Simulation summary

formula	symmetry	case	method	result	experimental value
orthorhombic PdS2	Pbca	sheet, 2 layers	LDA	ionisation energy 5.42 eV	-
triclinic ordered Ge0.75Si0.25	P-1	neutral germanium vacancy (V_Ge) (site 6 of 6), supercell of 32 atoms, under germanium-rich conditions	MACE-MPA-0 (machine-learned potential)	ΔE_f 2.15 eV	-
rhombohedral ordered Mg0.25Cd0.25Zn0.5S	R3m	-	PBE+D3(BJ)	calculated largest energy gap near the Fermi level 1.626 eV; calculated HOMO-LUMO energy gap ΔE_HL 1.626 eV	-
vacancy-ordered double perovskite SnCs2I6	-	-	PBE0@PBE	calculated minimum direct energy gap 1.698 eV	-
orthorhombic AuK3Ge4	Pmmn	(100) surface plane, slab thickness = 16.4 Å	HSE06@PBE	calculated energy gap 0.61 eV	-
marcasite CrSb2	-	-	LDA	magnetic moment 0.67 μ_B/atom	CrSb2 (I4/mcm): saturation moment per atom 0.4 μB (saturation moment)
orthorhombic CoB	Pnma	(001) surface plane, slab thickness = 3.9 Å	PBEsol	WF 5.34 eV	-
CsNaK2Cl4	Amm2	-	PBEsol	calculated energy gap 3.87 eV	-